With revPBE, we obtain for rhombohedral Cd5Sn [R32] a volume of 25.1 Å³ per atom.

Calculations on tetragonal SmPd2Ga2 [I4/mmm] with PBE yield a volume of 19.6 Å³ per atom. As measured, it has a volume of 18.52 Å³/atom (298 K, diffraction).

Calculations on zinc blende HgSe ((001) in-plane biaxial strain of +4.5%) with Stillinger-Weber (force field) yield a volume of 29.1 Å³ per atom. When unstrained HgSe (F-43m) is measured, the volume is 28.07 Å³/atom (diffraction).

Calculations on AgP3 [Pm-3m] with MACE-MPA-0 (machine-learned potential) yield a volume of 16.1 Å³ per atom.

With PBEsol, we obtain for trigonal TaNb3Co8 [P3m1] (AFM, alternating (11-20) planes) a volume of 12.2 Å³ per atom.

With PBE, we obtain for rhombohedral MgSnN2 [R3m] a volume of 14.4 Å³ per atom.

With LDA, we obtain for tetragonal CdSn3S4 [P4mm] (at 6 gigapascals) a volume of 19.6 Å³ per atom.

With PBE, we obtain for tetragonal SrAl4 [I4/mmm] a volume of 22.4 Å³ per atom.

Calculations on L10 NiCu [P4/mmm] with revPBE yield a volume of 11.6 Å³ per atom.

Calculations on TaVO5 [Pm] with LDA yield a volume of 11.9 Å³ per atom. As measured, TaVO5 (Pnma) has a volume of 16.19 Å³/atom (diffraction).

Calculations on trigonal Cd2HgS2Se [P3m1] with LDA yield a volume of 25.1 Å³ per atom.

Calculations on monoclinic Co5Pd3 [Pm] ((100) in-plane biaxial strain of +1%) with PBEsol yield a volume of 12.3 Å³ per atom.

With PBEsol, we obtain for In7AlAs8 [Pmm2] (+1.5% biaxial strain in the (001) plane) a volume of 27.9 Å³ per atom.

Calculations on 24R-SiC (ε_[11-20] = -0.75%, uniaxial) with PBE yield a volume of 10.4 Å³ per atom. Measurements on unstrained SiC (24-layer polytype, R3m) find a volume of 10.37 Å³/atom (diffraction).

With PBEsol, we obtain for monoclinic WTi2VO8 [Pm] a volume of 10.4 Å³ per atom.

Calculations on tetragonal Y2V2O3S3 [P-4m2] with PBEsol yield a volume of 16.1 Å³ per atom.

With RPBE, we obtain for trigonal SiGe [P3m1] a volume of 22.6 Å³ per atom.

With MACE-MPA-0 (machine-learned potential), we obtain for PbSnO3 [Amm2] (-1% uniaxial strain along [001]) a volume of 14.3 Å³ per atom. When unstrained PbSnO3 (Fd-3m) is measured, the volume is 15.39 Å³/atom (diffraction).

With PET-OMAD-S+D3(BJ) (machine-learned potential), we obtain for monoclinic Sb4S3Se3 [Pm] ((001) in-plane biaxial strain of -1.2%) a volume of 22.8 Å³ per atom.

Calculations on trigonal K2PtC2 [P-3m1] ((11-20) in-plane biaxial strain of +3%) with PBEsol yield a volume of 24.1 Å³ per atom.

Calculations on CuZnO2 [P4/nmm] with PBEsol yield a volume of 12.6 Å³ per atom.

Calculations on monoclinic YSc3AlN5 [Cm] with PBEsol yield a volume of 11.3 Å³ per atom.

With PBEsol, we obtain for monoclinic Ti3NiSi4 [Pm] a volume of 13.7 Å³ per atom.

With PBE, we obtain for cubic BaSrTi2O6 [Fm-3m] a volume of 12.7 Å³ per atom.